Q: What does PW91 give for Li₂O (dilithium oxide) (space group Fm3̄m, cubic)?
A: The calculated Eg is 5.34 eV.
Experiment gives it an optical gap of 6.6 eV (optical absorption).

Task: estimate the PBEsol result for chalcopyrite-type LiPN₂ ([100] axis strained by +2%, remaining dimensions unchanged).
Answer: calculated Eg 3.67 eV

Q: What does HSEsol give for beta-dimagnesium silicide (uniaxial strain ε = +1% along [111])?
A: The calculated Eg is 0.50 eV.
In experiments on unstrained Mg2Si (cubic, Fm-3m), the band gap is 0.77 eV.

Q: What does HSE06 give for InAs (indium monoarsenide)?
A: The calculated Eg is 0.48 eV.
In the lab, InAs (F-43m) shows a band gap of 0.36 eV.

Task: estimate the HSE06@PBE result for KTaO₃ (potassium metatantalate) (space group Pm3̄m, cubic) (under an applied pressure of 4 GPa).
Answer: calculated Eg 3.98 eV
Experimentally, KTaO3 (Pm-3m) at ambient pressure has a band gap of 3.5 eV (powder, diffuse reflectance).

Q: What does revPBE give for cubic perovskite HgCsF₃?
A: The calculated Eg is 0.73 eV.

Q: What does HSE06@PBE give for α-Zr₂N₂S (biaxially strained by +3% in the (0001) plane)?
A: The calculated Eg is 1.70 eV.
Experimentally, Zr2N2S (P63/mmc) has an optical gap of 2.9 eV (film, nanostructure, 99 nm, ellipsometry).

Task: estimate the r²SCAN result for 3R-CaSi2 (space group R-3m) (at 2 GPa).
Answer: calculated Eg 0.00 eV
As measured, CaSi2 (3-layer polytype, R-3m) at ambient pressure has a band gap of 0 eV (metallic, no gap).

Q: What does LDA give for RuP₂ (ruthenium diphosphide) (space group Pnnm, orthorhombic) (cell parameters taken from RuAs₂)?
A: The calculated Eg is 0.51 eV.
In experiments on unstrained RuP2 (Pnnm), the optical gap is 1.0 eV (ceramic, 298 K, approximate, sintered, diffuse reflectance).

Task: estimate the HSE06 result for berndtite (stannic sulfide) (space group P3̄m1, trigonal).
Answer: calculated Eg 2.09 eV
In the lab, it shows a band gap of 2.31 eV.

Q: What does PBEsol give for Si₃C₅ (space group P4̄3m, cubic)?
A: The calculated Eg is 1.23 eV.

Q: What does HSE06@PBE give for GaP (gallium monophosphide) (biaxially strained by +0.5% in the (001) plane)?
A: The calculated Eg is 2.16 eV.
As measured, GaP (F-43m) has a band gap of 2.24 eV (p-type).